DFT results

At the evGW0@PBEsol level, Sr2H4SeS3 (space group Cm) (-1% uniaxial strain along [001]) shows a theoretical direct band gap of 5.479 eV. At the PBEsol level, InPO4 (space group F-43m, No. 216) shows a theoretical direct band gap of 3.226 eV. At the GLLB-SC level, GaAlN2 (space group P4/mmm) (+1% biaxial strain in the (100) plane) shows a theoretical direct band gap of 3.207 eV. At the HSE06 level, CsNa2BiBr6 (space group R3, No. 146) shows a theoretical direct band gap of 4.517 eV. At the HSE06 level, ordered Cd0.25Zn0.75Se (space group R3m, No. 160) ((11-20) biaxial strain, ε = +2.4%) shows a theoretical direct band gap of 1.590 eV, an energy relative to the unstrained structure of 9.362 meV/atom and a ⟨σ∥⟩ (tension positive) of 2.504 GPa. As measured, Cd0.25Zn0.75Se (alloy, F-43m) has a band gap of 2.46 eV (film, 15 K, photoluminescence). At the HSE06 level, Al2S2Te (space group I41md, No. 109) shows a theoretical direct band gap of 3.727 eV and a directionally averaged hole effective mass (harmonic mean) of 1.727 m_0. According to HSEsol+SOC, Cd2HgZn3S6 (space group P3m1) (+2% biaxial strain in the (10-10) plane, other dimensions held) has a theoretical direct band gap of 1.569 eV. According to r2SCAN+rVV10, Hg2Zn3STe4 (space group R3m, No. 160) (remark: doubtful: the gap is so narrow that the bands may be crossed or inverted) has a theoretical direct band gap of 0.025 eV.